Simulation summary

Sr2Mg2As3 in C2/m was studied in HSE06, with r²SCAN's spin-orbit correction, where its calculated absorber energy bandgap (Eg) in the photodiode equals 0.99 eV.

Within r²SCAN, low-temperature monoclinic BaBiO3 in P21/c (temperature: 300) is found to have a maximum directional lattice thermal conductivity at 300 K from the Boltzmann transport equation with r2SCAN of 1.22 W m-1 K-1, an isotope-pure κph at T = 300 K, averaged over directions (BTE, r2SCAN) of 1.12 W m-1 K-1, a four-phonon scattering fraction for heat-carrying modes at 300 K from the Boltzmann transport equation with r2SCAN of 20.6 %, a κ-weighted median phonon MFP (r2SCAN, BTE, 300 K) of 1.0 nm, a lattice thermal conductivity κa at 300 K from r2SCAN BTE calculations of 1.22 W m-1 K-1 and a phonon thermal conductivity along b at 300 K from r²SCAN Boltzmann transport calculations of 1.13 W m-1 K-1. Measurements on BaBiO3 (C2/m) find a thermal conductivity of 1.2 W/(m K) (polycrystal, 300 K, steady state).

Within r²SCANh, In2AlN3 in Cc is found to have a static dielectric constant ε0 of 10.5.

Within r²SCAN+U, Mo2O5 in C2/c is found to have an atomic volume of 11.6 A^3/atom.

the (210) LaRu3C surface in Pm-3m was studied in r²SCAN+rVV10, where its surface formation energy equals 2.12 J m-2.

Within r²SCAN+rVV10, the (0001) KPt2S3 surface in R-3m is found to have an IP of 3.43 eV.

Within r²SCAN, LiMg4InSi in P4/mmm is found to have a ratio of the second-largest to the largest principal plasma energy of 1, a solar absorptance of a flat surface of 46 %, a visible light transmittance of a film 10 nm thick of 9 %, a −ε1/ε2 at 300 nm of 1.54, a R at 300 nm of 74 % and a 300 nm reflectivity contrast between light polarizations of 2 points.

the (116) Nb3W surface in Cmmm was studied in r²SCAN, where its work function φ equals 4.59 eV.

Within r²SCAN+rVV10, Hf2O3Se in P21 is found to have a bulk modulus B0 of 152 GPa.

Within r²SCAN, Sr2CaAlO4F in Fmmm is found to have a shear modulus of 68 GPa and an elastic modulus of 167 GPa.

Within r²SCAN, the (0001) LaAl2Si2 surface in P-3m1 is found to have a work function φ of 4.31 eV.

Within r²SCAN, the (110) K4ZnOS2 surface in P21/c (remark: perhaps lowered by a distortion) is found to have a surface formation energy of 0.27 J m-2.

Within r²SCAN, HfTi3P4 in P3m1 is found to have a bulk modulus B0 of 145 GPa.

Within r²SCAN+U, LuCu2O4 in I41/a is found to have a bulk modulus B0 of 182 GPa.

Within r²SCAN+U, Ca7Cr4O16(PO4)2 in P1 is found to have an atomic volume of 14.7 A^3/atom.

Within HSE06 with spin-orbit coupling, PtSnSe in Pbca is found to have an Eg,dir − Eg (HSE06+SOC) of 0.11 eV and an Eg(HSE06) − Eg(HSE06+SOC) of -0.06 eV.